Mg2SiO4 (Fd-3m), temperature: 300; Boltzmann equation in the hybrid HSE06; mean lattice thermal conductivity at 300 K by the Boltzmann equation in HSE06: 30.49 W/(m K); lattice thermal conductivity in HSE06 at 300 K in the worst direction: 30.5 W/(m K); ratio of the best direction's lattice thermal conductivity to the worst's at 300 K by the Boltzmann equation in HSE06: 1.00; mean width of the phonons, as a share of their frequency, at 300 K by the Boltzmann equation in HSE06: 0.88 %; share of the lattice thermal conductivity that is tunnelling between modes at 300 K by the Boltzmann equation in HSE06: 2.20 % [observed: Mg2SiO4 (forsterite, Pnma): thermal conductivity = 3.35 W/(m K) (298 K, substrate ceramic)]
Se4 Sn3 (Pbam), temperature: 300; Boltzmann equation in the hybrid HSE06 (remark: k-mesh untested); mean lattice thermal conductivity at 300 K by the Boltzmann equation in HSE06: 1.54 W/(m K); lattice thermal conductivity in HSE06 at 300 K in the worst direction: 0.89 W/(m K); ratio of the lattice thermal conductivity in HSE06 at 300 K in the best direction to that in the worst: 2.68
Mg1 O12 P3 Ti1 V1 (R3c), temperature: 300; Boltzmann equation in the hybrid HSE06 (remark: without scattering by spins); mean lattice thermal conductivity at 300 K by the Boltzmann equation in HSE06: 3.54 W/(m K); lattice thermal conductivity in its worst direction at 300 K by the Boltzmann equation in HSE06: 3.19 W/(m K); ratio of the best direction's lattice thermal conductivity to the worst's at 300 K by the Boltzmann equation in HSE06: 1.17
tetragonal silver indium diselenide, temperature: 300; Boltzmann equation in the hybrid HSE06; mean lattice thermal conductivity at 300 K by the Boltzmann equation in HSE06: 1.51 W/(m K); lattice thermal conductivity in its worst direction at 300 K by the Boltzmann equation in HSE06: 1.49 W/(m K); ratio of the best direction's lattice thermal conductivity to the worst's at 300 K by the Boltzmann equation in HSE06: 1.04; mean width of the phonons, as a share of their frequency, at 300 K by the Boltzmann equation in HSE06: 5.57 %; share of the lattice thermal conductivity that is tunnelling between modes at 300 K by the Boltzmann equation in HSE06: 6.88 % [observed: thermal conductivity = 3 W/(m K) (298 K)]
Cu2 Ge1 S2 Te1 (Imm2), temperature: 300; Boltzmann equation in the hybrid HSE06; mean lattice thermal conductivity at 300 K by the Boltzmann equation in HSE06: 4.28 W/(m K); lattice thermal conductivity in its worst direction at 300 K by the Boltzmann equation in HSE06: 3.44 W/(m K); ratio of the best direction's lattice thermal conductivity to the worst's at 300 K by the Boltzmann equation in HSE06: 1.62; mean width of the phonons, as a share of their frequency, at 300 K by the Boltzmann equation in HSE06: 3.13 %; share of the lattice thermal conductivity that is tunnelling between modes at 300 K by the Boltzmann equation in HSE06: 2.36 %
O1 Se1 Zr1 (P2₁3), temperature: 300; Boltzmann equation in the hybrid HSE06; mean lattice thermal conductivity at 300 K by the Boltzmann equation in HSE06: 8.42 W/(m K); lattice thermal conductivity in its worst direction at 300 K by the Boltzmann equation in HSE06: 8.42 W/(m K); ratio of the best direction's lattice thermal conductivity to the worst's at 300 K by the Boltzmann equation in HSE06: 1.00; mean width of the phonons, as a share of their frequency, at 300 K by the Boltzmann equation in HSE06: 0.60 %; share of the lattice thermal conductivity that is tunnelling between modes at 300 K by the Boltzmann equation in HSE06: 2.00 %
Cu1 In1 S1 Se1 (I2₁2₁2₁), temperature: 300; Boltzmann equation in the hybrid HSE06; mean lattice thermal conductivity at 300 K by the Boltzmann equation in HSE06: 5.74 W/(m K); lattice thermal conductivity in its worst direction at 300 K by the Boltzmann equation in HSE06: 5.58 W/(m K); ratio of the best direction's lattice thermal conductivity to the worst's at 300 K by the Boltzmann equation in HSE06: 1.06; mean width of the phonons, as a share of their frequency, at 300 K by the Boltzmann equation in HSE06: 2.83 %; share of the lattice thermal conductivity that is tunnelling between modes at 300 K by the Boltzmann equation in HSE06: 1.85 %
Hg1 Mg1 S4 Zn2 (I4̄2m), temperature: 300; Boltzmann equation in the hybrid HSE06; mean lattice thermal conductivity at 300 K by the Boltzmann equation in HSE06: 4.92 W/(m K); lattice thermal conductivity in its worst direction at 300 K by the Boltzmann equation in HSE06: 4.37 W/(m K); ratio of the best direction's lattice thermal conductivity to the worst's at 300 K by the Boltzmann equation in HSE06: 1.19; mean width of the phonons, as a share of their frequency, at 300 K by the Boltzmann equation in HSE06: 1.67 %; share of the lattice thermal conductivity that is tunnelling between modes at 300 K by the Boltzmann equation in HSE06: 2.42 %
CaCrO₄ (calcium chromate(VI)) (I4₁/amd), temperature: 300; Boltzmann equation in the hybrid HSE06; mean lattice thermal conductivity at 300 K by the Boltzmann equation in HSE06: 4.69 W/(m K); lattice thermal conductivity in its worst direction at 300 K by the Boltzmann equation in HSE06: 4.01 W/(m K); ratio of the best direction's lattice thermal conductivity to the worst's at 300 K by the Boltzmann equation in HSE06: 1.50; mean width of the phonons, as a share of their frequency, at 300 K by the Boltzmann equation in HSE06: 2.92 %; share of the lattice thermal conductivity that is tunnelling between modes at 300 K by the Boltzmann equation in HSE06: 8.10 %
chalcopyrite silver gallium diselenide (I4̄2d), temperature: 300; Boltzmann equation in the hybrid HSE06; mean lattice thermal conductivity at 300 K by the Boltzmann equation in HSE06: 1.21 W/(m K); lattice thermal conductivity in its worst direction at 300 K by the Boltzmann equation in HSE06: 1.15 W/(m K); ratio of the best direction's lattice thermal conductivity to the worst's at 300 K by the Boltzmann equation in HSE06: 1.09; mean width of the phonons, as a share of their frequency, at 300 K by the Boltzmann equation in HSE06: 3.97 %; share of the lattice thermal conductivity that is tunnelling between modes at 300 K by the Boltzmann equation in HSE06: 9.21 % [observed: thermal conductivity = 0.011 W/(cm K) (chalcopyrite, single crystal)]
MgNi2F6 (P-31m), temperature: 300; Boltzmann equation in the hybrid HSE06 (remark: without scattering by spins); mean lattice thermal conductivity at 300 K by the Boltzmann equation in HSE06: 9.41 W/(m K); lattice thermal conductivity in its worst direction at 300 K by the Boltzmann equation in HSE06: 7.93 W/(m K); ratio of the best direction's lattice thermal conductivity to the worst's at 300 K by the Boltzmann equation in HSE06: 1.28
WTe3O12 (P-1), temperature: 300; Boltzmann equation in the hybrid HSE06; mean lattice thermal conductivity at 300 K by the Boltzmann equation in HSE06: 29.99 W/(m K); lattice thermal conductivity in its worst direction at 300 K by the Boltzmann equation in HSE06: 26.27 W/(m K); ratio of the best direction's lattice thermal conductivity to the worst's at 300 K by the Boltzmann equation in HSE06: 1.33; mean width of the phonons, as a share of their frequency, at 300 K by the Boltzmann equation in HSE06: 1.00 %; share of the lattice thermal conductivity that is tunnelling between modes at 300 K by the Boltzmann equation in HSE06: 1.00 %
Ba1 Cu2 O2 (I4₁/amd), temperature: 300; Boltzmann equation in the hybrid HSE06; mean lattice thermal conductivity at 300 K by the Boltzmann equation in HSE06: 2.51 W/(m K); lattice thermal conductivity in its worst direction at 300 K by the Boltzmann equation in HSE06: 1.84 W/(m K); ratio of the best direction's lattice thermal conductivity to the worst's at 300 K by the Boltzmann equation in HSE06: 1.55; mean width of the phonons, as a share of their frequency, at 300 K by the Boltzmann equation in HSE06: 4.71 %; share of the lattice thermal conductivity that is tunnelling between modes at 300 K by the Boltzmann equation in HSE06: 12.91 %
Mg2 S3 Zn1 (Cmc2₁), temperature: 300; Boltzmann equation in the hybrid HSE06; mean lattice thermal conductivity at 300 K by the Boltzmann equation in HSE06: 14.17 W/(m K); lattice thermal conductivity in HSE06 at 300 K in the worst direction: 12.8 W/(m K); ratio of the best direction's lattice thermal conductivity to the worst's at 300 K by the Boltzmann equation in HSE06: 1.24; mean width of the phonons, as a share of their frequency, at 300 K by the Boltzmann equation in HSE06: 0.90 %; share of the lattice thermal conductivity that is tunnelling between modes at 300 K by the Boltzmann equation in HSE06: 1.00 %
sulvanite-type Cu₃NbTe₄, temperature: 300; Boltzmann equation in the hybrid HSE06; mean lattice thermal conductivity at 300 K by the Boltzmann equation in HSE06: 4.35 W/(m K); lattice thermal conductivity in its worst direction at 300 K by the Boltzmann equation in HSE06: 4.35 W/(m K); ratio of the best direction's lattice thermal conductivity to the worst's at 300 K by the Boltzmann equation in HSE06: 1.00; mean width of the phonons, as a share of their frequency, at 300 K by the Boltzmann equation in HSE06: 1.18 %; share of the lattice thermal conductivity that is tunnelling between modes at 300 K by the Boltzmann equation in HSE06: 1.13 %
SiNCl (Pca21), temperature: 300; Boltzmann equation in the hybrid HSE06+D3; mean lattice thermal conductivity at 300 K by the Boltzmann equation in HSE06: 13.64 W/(m K); lattice thermal conductivity in its worst direction at 300 K by the Boltzmann equation in HSE06: 1.15 W/(m K); ratio of the best direction's lattice thermal conductivity to the worst's at 300 K by the Boltzmann equation in HSE06: 19.25; mean width of the phonons, as a share of their frequency, at 300 K by the Boltzmann equation in HSE06: 0.82 %; share of the lattice thermal conductivity that is tunnelling between modes at 300 K by the Boltzmann equation in HSE06: 1.59 %
monoclinic AlNbO4 (C2/m), temperature: 300; Boltzmann equation in the hybrid HSE06; mean lattice thermal conductivity at 300 K by the Boltzmann equation in HSE06: 17.39 W/(m K); lattice thermal conductivity in its worst direction at 300 K by the Boltzmann equation in HSE06: 15.04 W/(m K); ratio of the best direction's lattice thermal conductivity to the worst's at 300 K by the Boltzmann equation in HSE06: 1.45; mean width of the phonons, as a share of their frequency, at 300 K by the Boltzmann equation in HSE06: 1.32 %; share of the lattice thermal conductivity that is tunnelling between modes at 300 K by the Boltzmann equation in HSE06: 2.37 % [observed: thermal conductivity = 2 W/(m K) (polycrystal, 90.6% dense, 298 K, laser flash with DSC heat capacity)]
sanmartinite (zinc tungsten oxide), temperature: 300; Boltzmann equation in the hybrid HSE06; mean lattice thermal conductivity at 300 K by the Boltzmann equation in HSE06: 3.65 W/(m K); lattice thermal conductivity in its worst direction at 300 K by the Boltzmann equation in HSE06: 1.94 W/(m K); ratio of the best direction's lattice thermal conductivity to the worst's at 300 K by the Boltzmann equation in HSE06: 2.85; mean width of the phonons, as a share of their frequency, at 300 K by the Boltzmann equation in HSE06: 2.90 %; share of the lattice thermal conductivity that is tunnelling between modes at 300 K by the Boltzmann equation in HSE06: 10.00 % [observed: thermal conductivity = 4.76 W/(m K) (along a, 300 K, steady-state longitudinal heat flow)]
SrGa₂O₄ (strontium gallate) (P6₃), temperature: 300; Boltzmann equation in the hybrid HSE06; mean lattice thermal conductivity at 300 K by the Boltzmann equation in HSE06: 1.03 W/(m K); lattice thermal conductivity in its worst direction at 300 K by the Boltzmann equation in HSE06: 1.02 W/(m K); ratio of the best direction's lattice thermal conductivity to the worst's at 300 K by the Boltzmann equation in HSE06: 1.02; mean width of the phonons, as a share of their frequency, at 300 K by the Boltzmann equation in HSE06: 3.82 %; share of the lattice thermal conductivity that is tunnelling between modes at 300 K by the Boltzmann equation in HSE06: 55.53 %
scheelite-type SrMoO4 (I41/a), temperature: 300; Boltzmann equation in the hybrid HSE06; mean lattice thermal conductivity at 300 K by the Boltzmann equation in HSE06: 3.04 W/(m K); lattice thermal conductivity in its worst direction at 300 K by the Boltzmann equation in HSE06: 2.75 W/(m K); ratio of the best direction's lattice thermal conductivity to the worst's at 300 K by the Boltzmann equation in HSE06: 1.16; mean width of the phonons, as a share of their frequency, at 300 K by the Boltzmann equation in HSE06: 2.26 %; share of the lattice thermal conductivity that is tunnelling between modes at 300 K by the Boltzmann equation in HSE06: 9.43 % [observed: thermal conductivity = 4 W/(m K) (tetragonal, single crystal, along a, 300 K)]
beta′-molybdic oxide (P2₁/c), temperature: 300; Boltzmann equation in the hybrid HSE06; mean lattice thermal conductivity at 300 K by the Boltzmann equation in HSE06: 4.76 W/(m K); lattice thermal conductivity in its worst direction at 300 K by the Boltzmann equation in HSE06: 3.07 W/(m K); ratio of the best direction's lattice thermal conductivity to the worst's at 300 K by the Boltzmann equation in HSE06: 2.44; mean width of the phonons, as a share of their frequency, at 300 K by the Boltzmann equation in HSE06: 3.56 %; share of the lattice thermal conductivity that is tunnelling between modes at 300 K by the Boltzmann equation in HSE06: 21.96 %
Cu2MgSiSeS3 (Pmn21), temperature: 300; Boltzmann equation in the hybrid HSE06; mean lattice thermal conductivity at 300 K by the Boltzmann equation in HSE06: 3.50 W/(m K); lattice thermal conductivity in its worst direction at 300 K by the Boltzmann equation in HSE06: 2.84 W/(m K); ratio of the best direction's lattice thermal conductivity to the worst's at 300 K by the Boltzmann equation in HSE06: 1.42; mean width of the phonons, as a share of their frequency, in HSE06 at 300 K: 3.0 %; share of the lattice thermal conductivity that is tunnelling between modes at 300 K by the Boltzmann equation in HSE06: 4.47 %
ordered Mg₀.₅Hg₀.₅Te (I4̄2d), temperature: 300; Boltzmann equation in the hybrid HSE06; mean lattice thermal conductivity at 300 K by the Boltzmann equation in HSE06: 1.22 W/(m K); lattice thermal conductivity in its worst direction at 300 K by the Boltzmann equation in HSE06: 1.20 W/(m K); ratio of the best direction's lattice thermal conductivity to the worst's at 300 K by the Boltzmann equation in HSE06: 1.03; mean width of the phonons, as a share of their frequency, at 300 K by the Boltzmann equation in HSE06: 3.12 %
Mo₂O₃ (molybdenum sesquioxide) (R3̄c), temperature: 300; Boltzmann equation in the hybrid HSE06 (remark: without scattering by electrons); mean lattice thermal conductivity at 300 K by the Boltzmann equation in HSE06: 48.31 W/(m K); lattice thermal conductivity in its worst direction at 300 K by the Boltzmann equation in HSE06: 42.82 W/(m K); ratio of the best direction's lattice thermal conductivity to the worst's at 300 K by the Boltzmann equation in HSE06: 1.38